Within r2SCAN meta-GGA, tetragonal silicon(IV) sulfide (I-42d) is found to have a calculated largest gap near EF of 3.548 eV and a calculated electronic gap between occupied and empty levels of 3.548 eV.
Within HISS, a cobalt substitutional on tungsten in D019 WIr3 (1 in 6) is found to have a density of electronic states g(E) within roughly 0.4 eV on either side of the Fermi level of 0.341 states/eV per atom, a spin polarisation near the Fermi level of -15.80 %, a net spin magnetization integrated over the cell of 2.846 μ_B and a maximum site-projected spin moment of 2.323 μ_B.
Within AM05, a (11-20)-oriented LiSrP surface (P63/mmc) (4.3 Å film) is found to have an IP of 2.1 eV.
Within r2SCAN meta-GGA, a (10-10)-oriented BaCa3Pd surface (P63/mmc) (7.0 Å film) is found to have an E_vac − EF of 2.6 eV.
Within HSE06 hybrid DFT, a (11-20)-oriented MgCd2STe2 surface (P3m1) (6.6 Å film) is found to have an IP of 6.1 eV.
Within vdW-DF2, a (10-10)-oriented Y3NiIn3Sn2 surface (P-62m) (13.0 Å film) is found to have an E_vac − EF of 3.3 eV.
Within optB88-vdW, a neutral vacant hafnium site in HfTi4C5 (I4/m) (40-atom cell, from the pure elements) (remark: doubtful: it includes the strain energy of another functional's geometry) is found to have an E_f of 8.7 eV.
Within MACE-MPA-0 (machine-learned potential), YLuGe2O7 (C2) is found to have an average volume per atom of 14 Å3/atom.
Within r2SCAN+D3(BJ), Ga4Se3S (P-6m2) is found to have a lattice constant a of 3.712 Å and a c-axis lattice parameter of 31.85 Å.
Within DFT-LDA, a neutral Sc-on-Y antisite in Y2Sc2BBr5 (C2/m) (30-atom cell, from the pure elements) (remark: doubtful: it includes the strain energy of another functional's geometry) is found to have an E_f of 0.3 eV.
Within r2SCAN meta-GGA, a cadmium substitutional on bismuth (site 2 of 2) in CaBi2ZrO6 (R3) (1 in 8) is found to have a calculated largest gap near EF of 3.384 eV and a calculated electronic gap between occupied and empty levels of 0.000 eV.
A neutral Te-on-Sn antisite in SnGeSeTe (R3m) (28-atom cell) was studied in DFT-LDA (remark: doubtful), where its net spin magnetization integrated over the cell equals 0.000 μ_B and its maximum site-projected spin moment equals 0.000 μ_B.
Within r2SCAN meta-GGA, a two-dimensional structure of MgV2Cl6 (C2/m) (1 layer) (remark: not the ground state) is found to have a maximum site-projected spin moment of 2.625 μ_B.
Within r2SCAN meta-GGA, a neutral aluminum interstitial in Ga3Al4As6Sb (Imm2) (28-atom cell) is found to have a maximum change in position of a host atom of 0.190 Å.
Within HSE06 hybrid DFT, a lead substitutional on aluminum (site 3 of 4) in TiCo2Ni3Al4 (P4mm) (1 in 16) is found to have a density of electronic states g(E) within roughly 0.4 eV on either side of the Fermi level of 0.387 states/eV per atom.
Cd substituting for Cu in Zr2CuS4 (I41/amd) (1 in 4) was studied in r2SCAN meta-GGA, where its density of electronic states g(E) within roughly 0.4 eV on either side of the Fermi level equals 0.400 states/eV per atom.
Within SG4, a (100) film of LuZnSn2 (about 8 Å thick) is found to have an E_vac − EF of 3.8 eV.
The (111) surface of Sc2Ir6B (Fm-3m) (13.8 Å film) was studied in r2SCAN meta-GGA, where its average nearest-neighbor distance equals 2.237 Å, its film thickness (nucleus to nucleus) equals 11.69 Å and its shortest interatomic distance equals 2.056 Å.
A bromine substitutional on tellurium (next to 3 Hf) in a sheet of Hf2TiSe2Te4 (1 in 12) was studied in HSE06 hybrid DFT (remark: doubtful), where its E_vac − EF equals 4.7 eV.
Measurements on Bi2O2Se (I4/mmm) find an electron mass of 0.37 m_e (along c). bismuth oxyselenide (C2/c) was studied in HISS+SOC, where its effective mass of electrons equals 0.36 m0.
a (11-20)-oriented Mg6Pd2Cu surface (P-3m1) (9.1 Å film) was studied in r2SCAN+SOC (remark: doubtful: it includes the strain energy of another functional's geometry), where its surface energy σ equals 0.9 J/m².
a (100)-oriented SnTaO3 surface (C2) (10.3 Å film) was studied in DFT (PBEsol), where its IP equals 5.7 eV.
Within DFT (PBEsol), a gadolinium substitutional on scandium (8-fold site) in Sc5Si3 (P63/mcm) (1 in 20) is found to have a lattice constant a of 7.855 Å, a c-axis lattice parameter of 5.801 Å, an average distance from the impurity site to the 8 nearest atoms of 2.905 Å and a change in cell volume per atom of 1.603 %.
Fe6CoPd (R-3m) was studied in DFT (PBEsol), where its density of electronic states g(E) within roughly 0.4 eV on either side of the Fermi level equals 0.835 states/eV per atom, its spin polarisation near the Fermi level equals -34.55 % and its maximum site-projected spin moment equals 2.790 μ_B.